Computed values

| Compound | Symmetry | System | Method | Remark | Result | experiment |
|---|---|---|---|---|---|---|
| Mg (elemental magnesium) | R-3m | (0001) surface, 13.0 Å film | DFT (PBEsol) | doubtful | density of states within about 0.2 eV of the Fermi energy 0.429 states/eV per atom | - |
| theta-Al2O3 | C2/m | N substituting for O (site 2 of 3), 8.33% N | PBE+D4 | - | net spin magnetisation per cell 1 μ_B; highest spin moment of any atom 0.881 μ_B | - |
| Al2GaN3 | P3m1 | S_N center (next to 4 Al), 1 in 12 | revPBE | - | calculated widest band gap in the vicinity of the Fermi level 1.838 eV; calculated electronic gap between occupied and empty levels 0.000 eV | Al2GaN3 (alloy, P63mc): band gap 4.87 eV (film, optical transmittance and reflectance) |
| S2SeTi3 | Cm | (0 1 0) surface, 9.8 Å film | RPBE | doubtful: it includes the strain energy of another functional's geometry | surface energy σ 1.3 J m⁻² | - |
| As2Ca3Hg3P | P-6 | - | DFT (PBE) | - | formation energy from the elements -0.6 eV per atom | - |
| ordered In0.5Ga0.5Se | - | Pb_In center in a sheet, 1 in 9 | DFT (PBE) | doubtful | work function Φ 4.7 eV | - |
| Mg6AlSn | P-6m2 | - | DFT (PBE) | - | density of states within about 0.4 eV of the Fermi energy 0.412 states/eV per atom; highest zone-center phonon frequency of the computed cell 259.2 1/cm | - |
| TiSi2 (titanium disilicide) | - | (001) film, about 11 Å thick, with V for the outermost Ti | DFT-LDA | - | density of states within about 0.2 eV of the Fermi energy 0.612 states/eV per atom | - |
| ordered Ta0.5Nb0.5Al3 | C2/m | (0 1 0) surface, 5.8 Å film | DFT (PBE) | - | surface energy σ 2.0 J m⁻² | - |
| Hf2O9Sr3Zr | Cmmm | - | MACE-MPA-0 (machine-learned potential) | - | cell volume per atom 14 Å^3/atom | - |
| ordered In0.25Al0.25Ga0.5As0.75Sb0.25 | Cm | - | DFT (PBEsol) | doubtful | Debye characteristic temperature from elastic data 284.5 K | - |
| CoCl2 | P-3m1 | sheet, 1 layer | revPBE | - | CBM depth below vacuum 5.3 eV | - |